Calculated properties

[HSE06+D3] vacancy-ordered double perovskite K2PdCl6 (space group Fm-3m): formation energy from the elements = -1.4 eV/atom; vs experiment: formation enthalpy -1187 kJ/mol (single crystal, 298 K)
[r²SCAN+rVV10] monoclinic BiTe2 (space group C2/m, no. 12): formation energy from the elements = -0.1 eV/atom
[DFT-r2SCAN] tetragonal AlF5Tl2 (space group P4/mmm, no. 123): formation energy from the elements = -2.9 eV/atom
[DFT-r2SCAN] orthorhombic Ac2O7Sn2 (space group Imma, no. 74): formation energy from the elements = -2.7 eV/atom
[DFT-r2SCAN] tetragonal BaBeLa2O5 (space group I4/mcm, no. 140): formation energy from the elements = -3.3 eV/atom
[optB86b-vdW] orthorhombic BiF8Tl (space group Cmmm, no. 65): formation energy from the elements = -1.8 eV/atom
[DFT-r2SCAN] cubic CaO4Y2 (space group Fd-3m, no. 227): formation energy from the elements = -3.6 eV/atom
[DFT-r2SCAN] YScZr3Te (space group Cmcm): formation energy from the elements = -0.5 eV/atom
[DFT-PBE] orthorhombic BaSi2Tc4 (space group Cmmm, no. 65): formation energy from the elements = -0.2 eV/atom
[DFT-PBE] LaMg3 (space group Fm-3m): formation energy from the elements = -0.1 eV/atom; vs experiment: formation enthalpy -53.6 kJ/mol, or -0.139 eV/atom
[DFT-PBE] orthorhombic Ba2LiPt2 (space group Immm, no. 71): formation energy from the elements = -0.6 eV/atom
[optB86b-vdW] monoclinic F5Sn2Tl (space group P21/m, no. 11): formation energy from the elements = -2.2 eV/atom
[r²SCAN+rVV10] cubic BaP (space group Fm-3m, no. 225): formation energy from the elements = -0.8 eV/atom
[DFT-PBE] trigonal BaSn2 (space group P-3m1, no. 164): formation energy from the elements = -0.6 eV/atom
[DFT-r2SCAN] V3ReRu4Ge2 (space group R-3m): formation energy from the elements = -0.4 eV/atom
[DFT-r2SCAN] trigonal EuS2Si2 (space group P-3m1, no. 164): formation energy from the elements = -1.1 eV/atom
[DFT-PBEsol] orthorhombic CGaLiO4 (space group Pnma, no. 62): formation energy from the elements = -1.7 eV/atom
[r²SCAN+rVV10] triclinic Re2Se4W (space group P-1, no. 2): formation energy from the elements = -0.5 eV/atom
[vdW-DF-cx] Zr2Br6Cl (space group C2/m): formation energy from the elements = -1.5 eV/atom
[vdW-DF3-opt2] orthorhombic LaTe3 (space group Cmcm, no. 63): formation energy from the elements = -1.1 eV/atom
[DFT-r2SCAN] orthorhombic S2Si (space group I212121, no. 24): formation energy from the elements = -0.7 eV/atom; vs experiment: S2Si (Ibam): formation enthalpy -250 kJ/mol (298 K, thermochemical tables)
[DFT-r2SCAN] rhombohedral Cd2GePt3 (space group R-3m, no. 166): formation energy from the elements = -0.4 eV/atom
[DFT-PBE] tetragonal BaLaSi (space group P4/nmm, no. 129): formation energy from the elements = -0.4 eV/atom
[DFT-PBE] rhombohedral As5RbTh4 (space group R-3m, no. 166): formation energy from the elements = -1.2 eV/atom
[r²SCAN+rVV10] orthorhombic Ge2PtSnTh2 (space group Imm2, no. 44), nonmagnetic calculation: formation energy from the elements = -0.8 eV/atom
[DFT-r2SCAN] half-Heusler BiCoZr: formation energy from the elements = -0.4 eV/atom
[DFT-r2SCAN] tetragonal Ga2Ge5Pt3 (space group I4/mmm, no. 139): formation energy from the elements = -0.2 eV/atom
[r²SCAN+rVV10] trigonal BaHMgSb (space group P3m1, no. 156): formation energy from the elements = -0.9 eV/atom
[DFT-r2SCAN] rhombohedral NdScTe3 (space group R3c, no. 161): formation energy from the elements = -1.5 eV/atom
[DFT-r2SCAN] orthorhombic BeCsSe3Y (space group Cmcm, no. 63): formation energy from the elements = -1.7 eV/atom
[DFT-r2SCAN] triclinic AgCdInS3 (space group P1, no. 1): formation energy from the elements = -0.6 eV/atom
[DFT-r2SCAN] orthorhombic Rh2Si (space group Pnma, no. 62): formation energy from the elements = -0.7 eV/atom